SnGeO$_3$ in #146 / r²SCAN / calculated VBM–CBM gap: 2.96 eV
BaNiGa$_2$ in #166, using the BaIrGa$_2$ cell parameters / r²SCAN / average nearest-neighbor distance: 2.769 Å / average distance from the Ni site to its 6 nearest neighbors: 2.535 Å
Cs$_2$Rb$_2$BeAsP in #160, +2.25% (0001) biaxial strain / r²SCAN+D3(BJ)-ATM (remark: without LO-TO splitting) / top zone-centre optical mode: 832 cm⁻¹
Ta$_4$WNb in #123 / PET-MAD-S 1.6 (machine-learned potential) / B$_0$: 143 GPa
Ru$_4$NiPd$_3$Si$_4$ in #121 / r²SCAN (remark: doubtful: the cell is unstable against strain in DFT) / C$_{44}$: 59.13 GPa / Poisson's ratio (Voigt–Reuss–Hill average): 0.377 / isotropic aggregate V$_P$: 5.472 km/s / transverse acoustic velocity v$_T$ in polycrystalline form: 2.432 km/s / Debye characteristic temperature from elastic data: 341.7 K
Ca2Au2PBi in P3m1, at 4 GPa / GGA-PBEsol / lattice parameter a: 4.495 Å / D$_{calc}$: 9.281 g/cm³ / average nearest-neighbor distance: 2.783 Å / average distance from the Bi site to its 3 nearest neighbors: 2.749 Å
Fe$_6$Ga$_2$C in #123 / LDA / density of states N(E) averaged over approximately E$_F$ ± 0.2 eV: 0.844 states/eV per atom / spin polarization near E$_F$: -66.44 % / largest atomic spin magnetic moment: 2.212 μB
SnTaNbS5O in Cm / r²SCAN (remark: doubtful: the gap is so narrow that the bands may be inverted) / m$_e$*: 1.21 m0
B1 InN, -2.4% (110) biaxial strain / PET-OMAD-S (machine-learned potential) / cell volume per atom: 12.2 Å^3/atom; vs experiment: unstrained InN (P63mc): volume = 15.39 Å³/atom (diffraction)
KNaCdSnS$_4$ in #82 / GGA-PBEsol / calculated VBM–CBM gap: 1.91 eV
Cr2MoFe in Fm-3m, on the lattice of V2MoFe / PBEsol+DMFT / maximum dynamically screened moment of a d shell in the paramagnetic state: 1.592 μB / maximum short-time (τ = 0) d-shell moment: 2.273 μB
Zr$_2$IClBr$_4$ in #6 / rVV10 / B$_0$: 16 GPa
Nb$_2$CN in #38 / r²SCAN / electron-phonon resistivity at 300 K: 62.0 μΩ cm
KSe$_8$ in #139 / GGA-PBEsol / formation energy: -0.07 eV/atom
MgB$_2$C$_2$ in #58, strained +1.8% in shear between [010] and [001] / r²SCAN+D3(BJ)-ATM / lowest zone-center optical phonon frequency (negative if imaginary): 153.7 cm⁻¹ / direction-averaged optical dielectric constant: 7.712 / long-wavelength index of refraction (isotropic average): 2.777
Hf$_2$BC in #38 / GGA-PBEsol / formation energy: -0.54 eV/atom